DFT results

crystal; symmetry; case; experiment; theory; remark; electron affinity (EA) [eV]
ordered AlSe0.5S0.5; -; 2D sheet; -; DFT (LDA); -; 4.3
MgBeO2; P3m1; (11-20) surface, 4.5 Å film; -; DFT (LDA); -; 2.5
ordered WS1.75Te0.25; Cm, #8; 2D sheet, 1-layer; -; PBE+D3(BJ); doubtful; 4.0
(001) scheelite-type WBaO4 surface; -; 12.9-Å-thick slab; -; DFT-PBE; -; 2.4
(010) ordered In0.6Al0.2Ga0.2As surface; Cm, #8; 8.4-Å-thick slab; -; DFT-PBE; -; 3.9
(110) zinc-blende InSb surface; F-43m, #216; 6.9-Å-thick slab; electron affinity = 4.59 eV (single crystal, (110) face, photoelectric threshold minus gap); DFT-PBEsol; -; 4.5
ThTe3; P2_1/m, #11; 2D sheet, 2-layer-thick film; -; rVV10; -; 5.2
(110) Li2SiO3 surface; Cmc2_1, #36; 4.6-Å-thick slab; -; DFT (LDA); -; 2.7
Al3PAsSb; P3m1; (11-20) surface, 8.2 Å film; -; DFT (LDA); -; 4.3
(100) InLuO3 surface; C2/m, #12; 11.7-Å-thick slab; -; PBE+D4; -; 4.2
(100) Ge5C surface; Imm2, #44; 3.8-Å-thick slab; -; RPBE; -; 3.8
(010) AlBN2 surface; Cm, #8; 4.0-Å-thick slab; -; optB88-vdW; -; 3.9
(010) TiO2 surface; Pnma, #62; 7.5-Å-thick slab; TiO2 (rutile, P42/mnm): electron affinity = 4 eV (single crystal, derived from Au barrier height, assuming effective mass 9 m0, Au Schottky barrier); DFT-r2SCAN; -; 4.4
(10-10) ZnMg2O3 surface; P-3m1, #164; 10.4-Å-thick slab; -; PBE+rVV10L; -; 4.0
In3PAsSb; Imm2; (010) surface, 4.4 Å film; -; HSE03; -; 3.5
(11-20) GaBN2 surface; P3m1, #156; 4.3-Å-thick slab; -; DFT (LDA); -; 4.1
(11-20) ordered Mg0.5Hg0.5Te surface; R3m, #160; 4.6-Å-thick slab; -; DFT (LDA); -; 3.6
α-GeS; -; 2D sheet, 3-layer-thick film; GeS (Pnma): electron affinity = 4.11 eV (photoemission ionisation energy minus band gap); rev-vdW-DF2; -; 3.8
(11-20) LuRbSe2 surface; R-3m, #166; 8.3-Å-thick slab; -; DFT-PBEsol; -; 2.4
Al2GaP2As; P3m1; (11-20) surface, 3.9 Å film; -; HSE06@PBE; -; 3.4
LiNbS3; R3c; (11-20) surface, 6.3 Å film; -; HSE06@PBE; -; 4.5
(100) ordered Si0.5Ge0.5 surface; Pmna, #53; H-passivated thin film, t = 4.0 Å; -; HSE06@PBE; -; 2.7
BiSbSeTe2; R3m, #160; 2D sheet, 1-layer; -; HSE06@PBE; doubtful; 4.1
(001) PtFeSi2 surface; P2_1, #4; 4.7-Å-thick slab; -; rev-vdW-DF2; doubtful; 5.2
(010) Ga4InAlP4As2 surface; Cm, #8; 17.8-Å-thick slab; -; HSE06@PBE; -; 4.1
(101) TlSe-type InTlTe2 surface; -; 10.7-Å-thick slab; -; PW91; -; 4.0
InGaPAs; Pmn21; (100) surface, 4.1 Å film; -; HSE06@PBE; -; 3.3
(0001) alpha-quartz SiO2 surface; -; 5.5-Å-thick slab; SiO2 (amorphous): electron affinity = 0.9 eV (298 K); DFT-r2SCAN; -; 4.4
(11-20) ordered Si0.5Ge0.25Sn0.25 surface; P3m1, #156; H-passivated thin film, t = 8.2 Å; -; DFT-PBE; -; 3.5
(010) Ga2AlAs3 surface; Cmc2_1, #36; 6.9-Å-thick slab; -; HSE06@PBE; -; 3.4
(100) InSc2YN4 surface; I-4m2, #119; 9.3-Å-thick slab; -; DFT-PBE; -; 2.7
GeTe; -; (11-20)-oriented film, approximately 10 Å thick; -; RPBE; -; 4.1